EAM (force field) run on Ni3PdCo3Fe (space group P-4m2, tetragonal), -2.4% uniaxial strain along [001] finished: average volume per atom = 11.6 Å³/atom
PET-OMAD-S+D3(BJ) (machine-learned potential) run on γ-tellurium dioxide, +0.8% uniaxial strain along [100] (remark: doubtful: it relaxed to a cell whose proportions differ from the given one's by over 8%) finished: average volume per atom = 13.8 Å³/atom; vs experiment: unstrained TeO2 (P212121): volume = 15.23 Å³/atom (diffraction)
PBE+U run on TaBaO3 (space group Pm-3m, cubic) finished: average volume per atom = 14.0 Å³/atom
PET-OMAD-S (machine-learned potential) run on SnIn2ZnO6 (space group P-6m2, hexagonal) finished: average volume per atom = 12.7 Å³/atom
MACE-MPA-0 (machine-learned potential) run on W3Ta2Ge2Si8 (space group Fmm2, orthorhombic), +2% biaxial strain in the (001) plane finished: average volume per atom = 14.6 Å³/atom
PET-MAD-S 1.6 (machine-learned potential) run on BaSrAu10 (space group P6/mmm), -1.6% uniaxial strain along [0001] finished: average volume per atom = 21.9 Å³/atom
PET-OMat-S (machine-learned potential) run on MnRb2Te2 (space group Ibam, orthorhombic) finished: average volume per atom = 41.0 Å³/atom; vs experiment: volume = 39.08 Å³/atom (diffraction)
PBE+D3(BJ) run on In4Se3S (space group P3m1) finished: average volume per atom = 28.3 Å³/atom
PBEsol run on CsSrCl3 (cesium strontium chloride) (space group Cmcm, orthorhombic), -0.75% biaxial strain in the (100) plane finished: average volume per atom = 32.7 Å³/atom
MACE-MPA-0 (machine-learned potential) run on TiPbO2S (space group Pmm2, orthorhombic), at 6 GPa (remark: doubtful: it relaxed to a cell whose proportions differ from the given one's by over 8%) finished: average volume per atom = 15.6 Å³/atom
SevenNet-0 (machine-learned potential) run on GeBi2S2Te2 (space group I-4m2, tetragonal) finished: average volume per atom = 29.1 Å³/atom
SevenNet-l3i5 (machine-learned potential) run on rutile tantalum dioxide (space group P4_2/mnm, tetragonal) finished: average volume per atom = 12.0 Å³/atom; vs experiment: TaO2 (I41/a): volume = 11.31 Å³/atom (diffraction)
LDA run on CuAg2Sn (space group Fm-3m, cubic), at 12 GPa finished: average volume per atom = 15.1 Å³/atom
SevenNet-l3i5 (machine-learned potential) run on MgSnO3 (magnesium metastannate) (space group R32, rhombohedral) finished: average volume per atom = 11.7 Å³/atom
PET-MAD-S 1.6 (machine-learned potential) run on LuF3 (lutetium fluoride) (space group P-3m1, trigonal), at 12 GPa finished: average volume per atom = 12.3 Å³/atom
PBE+D3(BJ) run on HfTiPtSe6 (space group P3m1), +4.5% biaxial strain in the (0001) plane finished: average volume per atom = 23.1 Å³/atom
r2SCAN run on PtRbCsCl6 (space group F-43m, cubic), at 8 GPa finished: average volume per atom = 22.6 Å³/atom
PET-MAD-S 1.6 (machine-learned potential) run on Ga2InScO6 (space group P-3m1, trigonal), +1% biaxial strain in the (0001) plane finished: average volume per atom = 11.4 Å³/atom
LDA run on Ag2CuCo (space group P4/mmm, tetragonal) finished: average volume per atom = 13.3 Å³/atom
PBE+D3(BJ) run on Bi6PbTe10 (space group R-3m, rhombohedral), -1.5% biaxial strain in the (0001) plane finished: average volume per atom = 33.0 Å³/atom; vs experiment: unstrained Bi6PbTe10 (R-3m): volume = 33.75 Å³/atom (diffraction)
PET-OMat-S (machine-learned potential) run on pyrochlore Bi2Sn2O7 (space group Fd-3m), +4.5% biaxial strain in the (001) plane finished: average volume per atom = 14.8 Å³/atom
PET-OMAD-S (machine-learned potential) run on W6Ti (space group Fmmm, orthorhombic) finished: average volume per atom = 15.7 Å³/atom
rev-vdW-DF2 run on MoWTe4 (space group P-6m2, hexagonal) finished: average volume per atom = 25.4 Å³/atom
PET-OMat-S (machine-learned potential) run on Zr5CN4 (space group R-3m, rhombohedral) finished: average volume per atom = 12.3 Å³/atom